Calculated properties

chalcopyrite MgSiP2; an independent-particle absorption spectrum (r2SCAN, shifted to HSE06's gap); electronic permittivity by independent particles: 7.66; long-wave birefringence by independent particles: 0.024; long-wave refractive index by independent particles: 2.77; spread of the onset of absorption between polarisations: 0.30 eV; calculated height of the onset of absorption above the band gap: 0.84 eV [measured: electronic permittivity = 7.622 (single crystal, along c, ellipsometry)]